AlGaB$_{2}$N$_{4}$ (space group Amm2, no. 38), -2.25% biaxial strain in the (001) plane, other dimensions held / PBEsol / calculated smallest direct gap: 3.248 eV
SnCu$_{2}$BeSeS$_{3}$ (space group P1, no. 1) / r2SCAN / calculated smallest direct gap: 0.747 eV
Ga2B2AsP3 (space group Pm) / HSE06 / calculated smallest direct gap: 1.235 eV
CdCaSi (space group F$\bar{4}$3m, no. 216) / PBEsol+D3(BJ)+SOC / calculated smallest direct gap: 0.814 eV
TiMg$_{2}$O$_{4}$ (space group C2/m, no. 12), on the lattice of Mg2ZrO4 / OFR2 / calculated smallest direct gap: 2.644 eV
Bi$_{2}$CaS$_{3}$O (space group Cm, no. 8) / TASK / calculated smallest direct gap: 2.458 eV
InGaP2 (space group P3m1), at 1 GPa / SCAN / calculated smallest direct gap: 1.085 eV; vs observed: Ga0.5In0.5P (alloy, F-43m) at ambient pressure: band gap = 1.92 eV (298 K, totally disordered alloy, near 1:1 Ga:In)
CdAg$_{2}$GeSe$_{4}$ (space group I$\bar{4}$2m, no. 121), on the lattice of Ag2CdSnSe4 / r2SCAN / calculated smallest direct gap: 0.203 eV
Al$_{4}$CO$_{4}$ (space group Cmc2$_{1}$, no. 36), +2% uniaxial strain along [010] / LDA / calculated smallest direct gap: 3.955 eV
Sr4ZrPb3O12 (space group P-1), -1.6% biaxial strain in the (010) plane / HISS / calculated smallest direct gap: 2.920 eV
MgTe (space group R$\bar{3}$m, no. 166) / DSH / calculated smallest direct gap: 3.663 eV; vs observed: MgTe (F-43m): band gap = 3.67 eV (2 K)
2H-CuYO$_{2}$ (space group P6$_{3}$/mmc, no. 194), at 5 GPa / LDA / calculated smallest direct gap: 2.809 eV
MgRb$_{2}$GeTe$_{4}$ (space group I$\bar{4}$2m, no. 121), -1.6% biaxial strain in the (100) plane / PBEsol / calculated smallest direct gap: 0.805 eV
BAlAs$_{2}$ (space group Pmm2, no. 25) / DD-RSH-CAM / calculated smallest direct gap: 0.881 eV
CsKH2S2 (space group Pm), +2% biaxial strain in the (100) plane / GW (G0W0@HSE06) / calculated smallest direct gap: 5.715 eV
BaMg2P2 (space group I4/mmm) / HSE06 / calculated smallest direct gap: 1.973 eV
SrGaTaO5 (space group C2/c) / HSE06 / calculated smallest direct gap: 5.315 eV / hole mass (harmonic mean over directions): 2.501 m_e
Cs3Au2Br (space group P4/mmm) / HSE12 / calculated smallest direct gap: 2.679 eV
SnGe5Se5Te (space group P3m1) / LDA+SOC / calculated smallest direct gap: 0.168 eV
wurtzite MgSe (space group P6$_{3}$mc, no. 186), +2.4% biaxial strain in the (10-10) plane, other dimensions held / RS-DDH / calculated smallest direct gap: 3.862 eV; vs observed: unstrained MgSe (zinc blende, F-43m): band gap = 4.05 eV (300 K)
NaCsH$_{2}$I$_{4}$ (space group I422, no. 97) / HSE06 / calculated smallest direct gap: 3.786 eV
AlN, +0.5% uniaxial strain along [0001] / HSE06 / calculated smallest direct gap: 5.629 eV; vs observed: unstrained AlN (wurtzite, P63mc): band gap = 6.2 eV (298 K)
Zn$_{3}$HgMg$_{2}$S$_{6}$ (space group P3m1, no. 156) / HSE06 / calculated smallest direct gap: 2.104 eV / hole mass (harmonic mean over directions): 0.576 m_e
NOClF$_{4}$ (space group I4cm, no. 108), at 4.5 GPa / DSH / calculated smallest direct gap: 6.553 eV
Ga$_{4}$TeSe$_{2}$S (space group Pm, no. 6) / HSE06+D3(BJ) / calculated smallest direct gap: 1.432 eV / hole mass (harmonic mean over directions): 0.296 m_e / shear modulus (Hill average): 22.09 GPa / Young's modulus (Hill average): 54.92 GPa / Poisson's ratio (Hill average): 0.243
Ni$_{3}$PtO$_{6}$ (space group R3, no. 146), +2% biaxial strain in the (0001) plane / HSE06 / calculated smallest direct gap: 1.992 eV / largest spin moment on one atom: 1.729 μB / energy relative to the unstrained cell: 9.035 meV/atom / mean in-plane stress, positive in tension: 7.331 GPa
Al$_{2}$GaBAs$_{4}$ (space group Amm2, no. 38) / LAK / calculated smallest direct gap: 0.921 eV
Al$_{2}$Zn$_{2}$S$_{2}$Se$_{3}$ (space group P$\bar{3}$m1, no. 164) / MGGAC / calculated smallest direct gap: 1.712 eV
Ga$_{3}$P$_{2}$As (space group P3m1, no. 156), -2.25% biaxial strain in the (0001) plane / WC / calculated smallest direct gap: 1.140 eV
SnKH (space group Ama2, no. 40), -3% biaxial strain in the (001) plane, other dimensions held / N12-SX / calculated smallest direct gap: 0.890 eV
TiO$_{2}$ (space group I4/mmm, no. 139) / GW (G0W0@r²SCAN) / calculated smallest direct gap: 5.829 eV; vs observed: TiO2 (anatase, I41/amd): smallest direct gap = 3.98 eV (experiment quoted from earlier work)
In$_{4}$ZnCdO$_{8}$ (space group R3m, no. 160), +0.8% biaxial strain in the (0001) plane / HSE06 / calculated smallest direct gap: 2.074 eV / energy relative to the unstrained cell: 1.408 meV/atom / mean in-plane stress, positive in tension: 2.119 GPa